First-principles data

ordered PbS₀.₃₇₅Se₀.₆₂₅ (#25) / MACE-MPA-0 (machine-learned potential) / cell volume per atom 29.1 Å³ per atom
Cs₂Zn₃N₂Te (#191) / MACE-MPA-0+D3(BJ) (machine-learned potential) / cell volume per atom 28.9 Å³ per atom
Cs₂InYBr₆ (#225) / PBE / cell volume per atom 41.1 Å³ per atom
IrCo₂NiSi₄ (#6) / PBEsol / cell volume per atom 12.1 Å³ per atom
Sr₂HfPbO₆ (#25) / PBEsol / cell volume per atom 14.5 Å³ per atom
ordered GaP₀.₅As₀.₅ (#156) / PBEsol / cell volume per atom 21.3 Å³ per atom
cubic perovskite strontium titanate / r2SCAN / cell volume per atom 11.9 Å³ per atom [lab value: volume = 11.91 Å³/atom (diffraction)]
Zr₂SiGeO₈ (#44) / PBEsol / cell volume per atom 10.7 Å³ per atom
LiInCl₂ (#166), at 9 GPa / r2SCAN / cell volume per atom 18.4 Å³ per atom
NbMoSe₄ (#8) / rVV10 / cell volume per atom 21.9 Å³ per atom
Au₂Mn₂AsSb (#99) / PET-OMat-S (machine-learned potential) / cell volume per atom 18.9 Å³ per atom
AgLi₃H₈N₄ (#82) / PET-OMAD-S (machine-learned potential) / cell volume per atom 8.4 Å³ per atom
KLiTe (#129) / SevenNet-l3i5 (machine-learned potential) / cell volume per atom 30.4 Å³ per atom [lab value: volume = 30.12 Å³/atom (diffraction)]
Mg₂CdZn₅O₈ (#8), -0.5% biaxial strain in the (001) plane / MACE-MPA-0 (machine-learned potential) / cell volume per atom 12.8 Å³ per atom
Th3Al2 (P4/mbm) / r2SCAN / cell volume per atom 27.6 Å³ per atom
wurtzite gallium phosphide (#186), +1.5% uniaxial strain along [1-100] / GFN1-xTB (tight binding) / cell volume per atom 22.7 Å³ per atom [lab value: unstrained GaP (F-43m): volume = 20.24 Å³/atom (diffraction)]
Na₄AgCl₅ (#71), -0.5% uniaxial strain along [010] / PBE / cell volume per atom 22.7 Å³ per atom
CdZnSnO₄ (#74), -4.5% uniaxial strain along [100] / LDA / cell volume per atom 12.2 Å³ per atom
rock-salt hafnium nitride (#225) / SevenNet-0 (machine-learned potential) / cell volume per atom 11.7 Å³ per atom [lab value: volume = 11.53 Å³/atom (diffraction)]
ordered Ge₀.₅Si₀.₅O₂ (#164) / rigid-ion Morse (force field) / cell volume per atom 18.9 Å³ per atom
CsAlSeTe (#69), +3% uniaxial strain along [010] / PBE / cell volume per atom 36.3 Å³ per atom
Cu₃PTe₄ (#121) / PET-OMat-S (machine-learned potential) / cell volume per atom 26.1 Å³ per atom
W2O3S3 (Cmm2) / PBE+D3(BJ) / cell volume per atom 22.4 Å³ per atom
Cs₂YTa₂O₈ (#123) / SevenNet-0 (machine-learned potential) / cell volume per atom 17.9 Å³ per atom